Simulation summary

Calculations on Mg$_5$Ag$_2$Zn$_5$ in Pm with SCAN yield a density of electronic states g(E) within roughly 0.4 eV on either side of the Fermi level of 0.297 states/eV per atom.
With rSCAN, we obtain for the (10-10) surface of YF3 in P-3m1 (17.0 Å film) an electron affinity χ of 1.5 eV.
Calculations on CaMoO4 in I41/a with r²SCAN yield a formation energy from the elements of -2.8 eV atom⁻¹. Experiment gives it a formation enthalpy of -2.671 eV/atom (298 K, Kubaschewski's thermochemical tables).
With GGA-PBE, we obtain for a neutral iron-on-bismuth antisite defect in rhombohedral bismuth ferrite in R3c (30-atom supercell) a mean outward displacement of first-shell atoms from the defect site of -0.227 Å and a maximum host-atom displacement of 0.416 Å.
Calculations on HfSnO$_4$ in Cmmm with SevenNet-0 (machine-learned potential) yield a formation energy from the elements of -2.6 eV atom⁻¹.
With GGA-PBEsol, we obtain for bismuth at the lead position in Ca$_2$Au$_2$Pb in P4/mbm (site fraction 1/6) a density of electronic states g(E) within roughly 0.4 eV on either side of the Fermi level of 0.440 states/eV per atom.
With GGA-PBEsol, we obtain for the epsilon-tantalum nitride (10$\bar{1}$0) surface in P$\bar{6}$2m (slab thickness = 15.0 Å) a work function Φ of 3.9 eV. In experiments on TaN (phase not stated), the work function is 4.3 eV (film, approximate, gate metal).
Calculations on a free-standing 2D crystal of SnSiS$_2$Se$_2$ in Pm (1L nanosheet) with revPBE+D3(BJ) (remark: doubtful) yield an electron affinity χ of 5.3 eV.
With MACE-MPA-0 (machine-learned potential), we obtain for aluminum at the tin position in HfSn$_2$SiO$_8$ in C2/m (site fraction 1/6) an energy of substitution of -2.6 eV.
With GGA-PBE, we obtain for the RuNiAl$_2$ (110) surface in P4/mmm (slab thickness = 6.3 Å) a work function Φ of 4.8 eV.
Calculations on a sheet of Cr2SOBr2 with GGA-PBEsol yield a calculated E$_g$ of 0.3 eV.
Calculations on the HfTiSi$_4$ (001) surface in C2/m (slab thickness = 21.7 Å) with r²SCAN yield a work function Φ of 4.3 eV.
Calculations on HfNbMo$_2$Co$_4$Si$_4$ in Pm with r²SCAN (remark: doubtful: it includes the strain energy of another functional's geometry) yield a formation energy from the elements of -0.6 eV atom⁻¹.
With GGA-PBEsol, we obtain for silicon at the gallium position in IGZO in R3m (site fraction 1/4) an energy of substitution of -1.1 eV.
Calculations on the (0001) surface of hcp Li in P63/mmc (20.0 Å film) with DFT-LDA yield a work function Φ of 3.3 eV. Experimentally, Li (Im-3m) has a work function of 2.87 eV.
With HSE06@PBE, we obtain for the BaCa$_2$Sb$_2$ (11$\bar{2}$0) surface in P$\bar{3}$m1 (slab thickness = 5.1 Å) an ionization potential (IP) of 4.0 eV.
With DFT-LDA, we obtain for magnesium at the indium position in InLiO in Cmmm ((110) biaxial strain ε$_∥$ = -0.8% (ordered-cell indexing), 1 of 8 sublattice sites) an energy of substitution of -1.2 eV.
Calculations on a neutral sodium monovacancy in Na$_4$Li$_2$MnCl$_8$ in I4/mmm (relative to the pure elements, supercell of 30 atoms) with GGA-PBE yield a formation energy E$_f$ of 3.2 eV.
Calculations on palladium at the silver position in AgAl$_3$ in Cmmm (site fraction 1/8) with optB88-vdW yield a density of electronic states g(E) within roughly 0.4 eV on either side of the Fermi level of 0.360 states/eV per atom.
Calculations on a neutral lithium monovacancy in LiMg$_2$Pt in Fm$\bar{3}$m (32-atom supercell) with r²SCAN yield a density of electronic states g(E) within roughly 0.4 eV on either side of the Fermi level of 0.329 states/eV per atom.
Calculations on the manganese aluminum (110) surface in P4/mmm (slab thickness = 3.9 Å) with PET-OMat-S (machine-learned potential) yield a surface energy of 1.8 J/m2.
Calculations on a neutral titanium-on-silicon antisite defect (site 1 of 2) in NbTi$_3$Si$_4$ in Pmmm (32-atom supercell) with GGA-PBE yield a density of electronic states g(E) within roughly 0.4 eV on either side of the Fermi level of 0.689 states/eV per atom.
With LAK, we obtain for a neutral silicon-on-chromium antisite defect in a sheet of chromium silicon telluride (relative to the pure elements, supercell of 30 atoms) (remark: doubtful: it includes the strain energy of another functional's geometry) a formation energy E$_f$ of 2.1 eV.
With GGA-PBE, we obtain for Al$_2$H$_3$P$_3$O$_9$ in P6$_3$/m a formation energy from the elements of -2.0 eV atom⁻¹.